Simulation summary

Task: estimate the MS2 result for monoclinic Mo3Cr4 (C2/m, monoclinic) ((001) biaxial strain, ε = +2.25%).
Answer: volume per atom 13.5 Å^3/atom

Task: estimate the HSE06 result for Co4V2Si3Ge (Amm2).
Answer: volume per atom 12.9 Å^3/atom

As measured, unstrained AuKCl4 (P21/c) has a volume of 27.61 Å³/atom (diffraction).
Q: What does PBEsol give for monoclinic AuKCl4 (P2_1/c, monoclinic) (+0.8% [010] uniaxial strain)?
A: The volume per atom is 28.0 Å^3/atom.

Q: What does PET-OMat-S (machine-learned potential) give for monoclinic Pt2Zr3Si4 (C2/m, monoclinic) ((010) biaxial strain, ε = +0.75%)?
A: The volume per atom is 17.0 Å^3/atom.

Q: What does BEEF-vdW give for trigonal Ga6TeSe2S3 (P3m1, trigonal) (+0.5% [1-100] uniaxial strain)?
A: The volume per atom is 26.5 Å^3/atom.

Task: estimate the HSE06 result for rhombohedral ordered CdHf0.5Ti0.5O3 (R3, rhombohedral) (+3% [0001] uniaxial strain).
Answer: volume per atom 12.7 Å^3/atom

Task: estimate the MACE-MPA-0 (machine-learned potential) result for rhombohedral LiNGeO (R-3, rhombohedral).
Answer: volume per atom 13.3 Å^3/atom

Q: What does PET-OMat-S (machine-learned potential) give for orthorhombic Co6WTa (Pmm2, orthorhombic) ((001) biaxial strain, ε = +2%)?
A: The volume per atom is 12.2 Å^3/atom.

Q: What does r2SCAN give for Ni4In3 (I4/mmm)?
A: The volume per atom is 15.2 Å^3/atom.

Task: estimate the SOGGA11 result for tetragonal Lu2PBi (P4/nmm, tetragonal).
Answer: volume per atom 29.6 Å^3/atom

Q: What does PET-MAD-S 1.6 (machine-learned potential) give for orthorhombic CuAgPdS4 (Imma, orthorhombic)?
A: The volume per atom is 18.6 Å^3/atom.

Q: What does HSE12s+SOC give for tetragonal Nb2HfN (P4/nmm, tetragonal)?
A: The volume per atom is 15.0 Å^3/atom.

Task: estimate the PET-OMat-S (machine-learned potential) result for Mo3Au (Pm-3n).
Answer: volume per atom 16.1 Å^3/atom

In experiments on Mn3Si (Fm-3m), the volume is 11.67 Å³/atom (diffraction).
Q: What does HSE06 give for cubic Mn3Si (Fm-3m, cubic) (remark: doubtful: the run may have ended in a false, metastable or unconverged electronic or spin state)?
A: The volume per atom is 10.8 Å^3/atom.

Measurements on C6H4BCl3N2Se (C2/m) at ambient pressure find a volume of 14.43 Å³/atom (296 K, diffraction).
Q: What does HSE06+D3(BJ) give for monoclinic C6H4BCl3N2Se (C2/m, monoclinic) (at p = 6 GPa)?
A: The volume per atom is 11.2 Å^3/atom.

Task: estimate the rVV10 result for SbBSe (R-3m).
Answer: volume per atom 19.8 Å^3/atom